[vdW-DF2] orthorhombic Sc₃GeTe₂ (Fddd): mean density of states in a window of roughly ±0.4 eV centred on EF = 0.488 states/eV per atom
[r2SCAN] monoclinic GaInBP₃ (Cm), (010) face, thickness t = 9.1 Å: IP = 5.46 eV
[LDA] trigonal Ga₂Au₂MgSr (P3̄m1), (101̄0) face, thickness t = 15.4 Å: mean density of states in a window of roughly ±0.2 eV centred on EF = 0.478 states/eV per atom
[PET-OMAD-S (machine-learned potential)] hcp Sn (P63/mmc): cell volume per atom = 26.3 Å³ per atom [measured: Sn (I41/amd): volume = 27.06 Å³/atom (298 K, diffraction)]
[LDA] monoclinic Al₂GaP₂As (Cm), neutral vacancy on the P sublattice (V_P) (next to 2 Al and 2 Ga), calculated in a cell of 36 atoms: calculated widest DOS gap near the Fermi level EF = 0.764 eV, calculated electronic gap between occupied and empty levels = 0.000 eV
[r2SCAN+D3(BJ)] VPt2Se4Te2 (C2/m), neutral Te vacancy, 27-atom cell: mean density of states in a window of roughly ±0.4 eV centred on EF = 0.428 states/eV per atom, spin polarization near the Fermi level = 34.92 %, total magnetic moment per cell = 4.985 μB, maximum local spin moment = 1.806 μB
[PBEsol] rhombohedral ScYAsTe (R3m), (112̄0) face, thickness t = 8.0 Å: surface energy γ = 1.15 J m⁻²
[PET-MAD-S 1.6 (machine-learned potential)] orthorhombic HgCd₂Mg₂Te₅ (Imm2): formation energy per atom = -0.71 eV atom⁻¹